PBE+D3(BJ) run on As4S3Te3 (P2/m) finished: crystallographic density D_x = 5.527 g cm⁻³, avg. NN distance r_NN = 2.581 angstrom, unit-cell parameter a = 6.469 angstrom, b = 3.828 angstrom, unit cell dimension c = 9.571 angstrom, conventional-cell β = 99.23 deg
PBE run on wurtzite BeTe finished: B_0 = 57 GPa; vs experimental value: BeTe (F-43m): bulk modulus 66.8 GPa
PET-OMat-S (machine-learned potential) run on Pd4GeSi3 (Pm) finished: min. optical phonon freq. at Γ (imag. as negative) = 81.32 1/cm
PBEsol run on Nb7Ni6 mu phase finished: unit-cell parameter a = 4.870 angstrom, unit cell dimension c = 26.63 angstrom, crystallographic density D_x = 9.131 g cm⁻³, avg. NN distance r_NN = 2.539 angstrom
PET-OMat-S (machine-learned potential) run on In5Sb4Bi (Imm2), +0.75% biaxial strain in the (001) plane finished: average volume per atom = 37.4 Å^3/atom
WC run on MgIn2HfO6 (P-3m1) finished: calculated minimum direct energy gap = 1.429 eV
PBE run on AgLiTa2O6 (Cmmm) finished: unit-cell parameter a = 7.789 angstrom, b = 7.829 angstrom, unit cell dimension c = 3.976 angstrom, crystallographic density D_x = 7.845 g cm⁻³, avg. NN distance r_NN = 2.095 angstrom, minimum distance from Ta to its nearest neighbors = 1.988 angstrom
PBE run on Sb2Se2Te, freestanding sheet, -1.5% biaxial strain in its plane (remark: doubtful) finished: ionization potential = 5.39 eV
PBEsol run on SrTaNO2 (C2/m) finished: minimum Ta–neighbor distance d_min = 1.929 angstrom
revPBE run on TiTa2Nb2N5 (R3m) finished: N(E) within ~0.2 eV of E_F = 0.458 states/eV per atom
PBE run on ordered Mg1.5Cd0.5NiTe3 (Pm) finished: net magnetic moment μ = 0.19 Bohr magnetons per atom
PBEsol run on tetragonal Ru2Si3, -4.5% uniaxial strain along [001], other dimensions held (remark: doubtful) finished: E(ε) − E(0) = 34.02 meV per atom
r2SCAN run on Y2GaPb2As (Amm2) finished: N(E) within ~0.2 eV of E_F = 0.369 states/eV per atom
CHGNet 0.3.0+D3(BJ) (machine-learned potential) run on ordered CsNiCl1.5I1.5 (Cm), +1% uniaxial strain along [001] finished: average volume per atom = 31.6 Å^3/atom
PBE run on NiBi2 (C2/m), -1.6% biaxial strain in the (001) plane finished: N(E) within ~0.2 eV of E_F = 0.474 states/eV per atom, E(ε) − E(0) = 3.316 meV per atom, mean biaxial stress (tension positive) = -1.334 GPa
PBE run on SbAgSn2Al2 (P-6m2), at 1.5 GPa finished: unit-cell parameter a = 4.943 angstrom, unit cell dimension c = 6.372 angstrom, crystallographic density D_x = 6.415 g cm⁻³, avg. NN distance r_NN = 2.898 angstrom, minimum distance from Sb to its nearest neighbors = 2.854 angstrom, maximum first-shell Sb–neighbour separation r_max = 3.318 angstrom
PBEsol run on HfGeSi2O8 (I-4m2) finished: electron effective mass m* = 0.38 m_0
PET-OMat-S (machine-learned potential) run on CoTiSn (P6_3/mmc) finished: VRH shear modulus G = 39.97 GPa, VRH Young's modulus = 108.8 GPa, VRH Poisson's ratio = 0.361, polycrystalline longitudinal sound velocity = 4.803 km s⁻¹, transverse wave speed c_T in a polycrystalline solid = 2.242 km s⁻¹, Debye temperature from elastic wave velocities = 300.2 K
PBEsol run on AgAuCuBi (P3m1) finished: E_form = 0.27 eV/atom
rigid-ion Morse (force field) run on GeSiO4 (Fmmm), at 6 GPa finished: average volume per atom = 18.6 Å^3/atom
r2SCAN run on YAl2GaN4 (I4/mmm) finished: hole effective mass (harmonic mean over directions) = 0.460 m_0
PBE run on MgTi2O4 (I4/mmm) finished: N(E) within ~0.2 eV of E_F = 0.399 states/eV per atom, near-E_F spin polarization = 94.61 %, largest on-site spin moment = 0.914 Bohr magnetons
PBE run on PbO, sheet, +2% uniaxial strain along a shortest lattice vector finished: calculated band gap E_g = 2.52 eV
r2SCAN run on ScCu2InO4 (C2/m), +2% biaxial strain in the (010) plane finished: E(ε) − E(0) = 9.510 meV per atom, mean biaxial stress (tension positive) = 5.851 GPa
HSE06 run on YAl3In2N6 (P3m1), on the lattice of YAl3Ga2N6 finished: calculated minimum direct energy gap = 2.524 eV
PBEsol run on ScCdInO4 (R3m), at 2.5 GPa finished: total (electronic + ionic) dielectric constant = 12.7
r2SCAN run on ordered ScIn0.5Ga0.5O3 (Cm), Cm order with 57% unlike pairs (remark: doubtful: it includes the strain energy of another functional's geometry) finished: configurational energy relative to the ordered Cm structure containing 29% unlike pairs = -23.71 meV per atom
r2SCAN+rVV10 run on CdBeSSe (P3m1) finished: calculated minimum direct energy gap = 1.489 eV
PBEsol run on W4CoNi (R-3m), at 3 GPa finished: (V − V_0)/V_0 = -1.201 %
rVV10 run on NbMoS4 (P-6m2) finished: C33 = 60.22 GPa, C44 = 9.03 GPa
HSE06 run on Pb2SeTe (Pmn21) finished: calculated band gap E_g = 0.89 eV; vs experimental value: PbSe0.5Te0.5 (alloy, Fm-3m): band gap 0.3 eV (300 K, optical gap)
PBE run on Tl4AgInH8 (Cmmm) finished: N(E) within ~0.4 eV of E_F = 0.210 states/eV per atom